Simulation summary

Mg3N2 (Ia-3), Sr dopant on a Mg site, on 1 of 24 sublattice sites by r2SCAN+rVV10 => computed largest eigenvalue gap in the neighborhood of the Fermi level 1.758 eV, computed energy gap between occupied and unoccupied states 1.758 eV; vs observed: undoped Mg3N2 (anti-bixbyite, Ia-3): band gap 2.8 eV
Ba2TiS3Se (Immm), Cl dopant on a Se site, on 1 of 5 sublattice sites by optPBE-vdW => computed largest eigenvalue gap in the neighborhood of the Fermi level 0.214 eV, computed energy gap between occupied and unoccupied states 0.000 eV
MgGeAs2 (I-42d), Ag substituting for Mg, 1 in 10 by hybrid DFT (HSE06) => computed largest eigenvalue gap in the neighborhood of the Fermi level 1.163 eV, computed energy gap between occupied and unoccupied states 0.000 eV
Sr2H2BrI (P4mm), S substituting for Br, 1 in 4 by DFT (r2SCAN) => computed largest eigenvalue gap in the neighborhood of the Fermi level 2.971 eV, computed energy gap between occupied and unoccupied states 0.530 eV
SrRu2O6 (P-31m), Os dopant on a Ru site, on 1 of 6 sublattice sites by r2SCAN+rVV10 => computed largest eigenvalue gap in the neighborhood of the Fermi level 0.595 eV, computed energy gap between occupied and unoccupied states 0.595 eV; vs observed: undoped SrRu2O6 (P-31m): band gap 0.4 eV (single crystal, 10 K, Ru L3 RIXS)
AgNCO (R-3), In dopant on an Ag site, on 1 of 6 sublattice sites by DSH => computed largest eigenvalue gap in the neighborhood of the Fermi level 5.286 eV, computed energy gap between occupied and unoccupied states 5.286 eV
BaMg2P2O8 (R-3), As substituting for P, 25% As by GW (G0W0@HSE06) => computed largest eigenvalue gap in the neighborhood of the Fermi level 8.311 eV, computed energy gap between occupied and unoccupied states 8.311 eV
YTlSSe (P63mc), Br dopant on a S site, on 1 of 8 sublattice sites by DFT (PBEsol) (remark: doubtful: the moment doesn't fit the electron count, so bands are partly filled on this k-mesh) => computed largest eigenvalue gap in the neighborhood of the Fermi level 0.954 eV, computed energy gap between occupied and unoccupied states 0.000 eV